First-principles data

Calculations on Pb6S5Se (C2/m) (at 4 GPa) with DFT (PBE) yield a theoretical band gap of 0.18 eV.
With DFT (PBE), we obtain for LuCsF4 (No. 166) a formation energy of -3.56 eV per atom.
With MACE-MPA-0 (machine-learned potential), we obtain for Sn4Ni4CuAg7 (No. 6) a lowest optical phonon frequency at Γ (imaginary shown as negative) of 31.37 cm^-1.
Calculations on tetragonal FeTe (No. 129) with rVV10 (remark: doubtful: the cells may be in different spin or electronic states, so their differences needn't come from the stated change) yield a V/N of 22.3 Å³ per atom. Experimentally, FeTe (P63/mmc) has a volume of 17.67 Å³/atom (diffraction).
Calculations on Zn7Nb6 (No. 166) (biaxially strained by -1.5% in the (0001) plane) with DFT-LDA yield a strain perpendicular to the (0001) plane of 1.105 %.
Calculations on InRbSiO4 (No. 173) with MACE-MPA-0 (machine-learned potential) yield a formation energy of -2.31 eV per atom.
Calculations on WNb3O8 (No. 65) with r2SCAN meta-GGA yield a maximum distance from Nb to its first-shell neighbors of 2.101 Å.
With r2SCAN+rVV10, we obtain for hexagonal GeSb4Te7 (P-3m1) a formation energy of -0.12 eV per atom. As measured, GeSb4Te7 (P-3m1) has a formation enthalpy of -135.32 kJ/mol (layered tetradymite-like, 298 K, silver-saturated, extrapolated from 455-505 K, EMF of galvanic cells).
With DFT (PBEsol), we obtain for L12 PtNi3 (Pm-3m) a V/N of 11.7 Å³ per atom.
With GFN1-xTB (tight binding), we obtain for GeC (No. 8) (uniaxial strain ∥ [010]: +2.4%) a theoretical band gap of 0.00 eV.
Calculations on Hf6CN5 (No. 164) (uniaxial strain ∥ [1-100]: +1%) with DFT-LDA yield a DOS near E_F (about ±0.4 eV) of 0.276 states/eV per atom.
Calculations on ordered AlP0.25As0.5Sb0.25 (No. 156) with r2SCAN meta-GGA yield a theoretical direct gap E_g,dir of 0.985 eV.
With rev-vdW-DF2, we obtain for ordered W0.5Mo0.5O2 (No. 164) an average electron effective mass of 0.65 mₑ.
With r2SCAN meta-GGA, we obtain for a nanosheet of WSSe (uniaxial strain ε_xx = +2%, x ∥ shortest lattice vector) (remark: doubtful) a directional harmonic mean hole mass ⟨1/m_h*⟩⁻¹ of 2.224 mₑ.
With DFT (PBE), we obtain for Ti2CN (No. 8) a theoretical band gap of 0.00 eV.
With WC, we obtain for ordered AgGa0.5Al0.5S2 (No. 82) (biaxially strained by +2.4% in the (001) plane) an energy relative to the unstrained structure of 4.598 meV/atom and an average in-plane stress (tensile positive) of 1.435 GPa.
Calculations on YbCa (No. 59) (-2.25% strain along [100], no Poisson relaxation) with PET-OMat-S (machine-learned potential) (remark: doubtful: it relaxed to a cell whose proportions differ from the given one's by over 8%) yield an energy relative to the unstrained structure of 2.855 meV/atom and a σ_uniaxial (tensile > 0) of -1.214 GPa.
Calculations on AlGe2TaO6 (No. 225) (at 6 GPa) with PET-OMat-S (machine-learned potential) yield a V/N of 11.2 Å³ per atom.
Calculations on HfVO4 (Pc) with RPBE yield a max. atomic spin moment m_s of 1.020 μ_B.
With rVV10, we obtain for Ag2TeO3 (No. 28) a ρ of 6.705 g/cm3, an average distance from each atom to its closest neighbor of 2.067 Å, a unit-cell parameter a of 10.65 Å, a b-axis lattice constant of 5.108 Å, a c of 3.564 Å and an average Ag-site bond length (first coordination sphere) of 2.295 Å.
With PET-OMat-S (machine-learned potential), we obtain for KMgAs (P63mc) a formation energy of -0.49 eV per atom.
With r2SCAN meta-GGA, we obtain for AlP (No. 216) (same cell size and shape as AlAs) (remark: without LO-TO splitting) an ω_max(Γ) of 385 cm^-1. In the lab, unstrained AlP (zincblende, F-43m) shows a zone-centre TO phonon of 54.5 meV.
With DFT (PBEsol), we obtain for Cd6SeTe5 (No. 10) a V/N of 26.3 Å³ per atom.
With DFT (PBEsol), we obtain for SrNiSi2O6 (C2/c) (remark: doubtful) a directional harmonic mean hole mass ⟨1/m_h*⟩⁻¹ of 8.089 mₑ.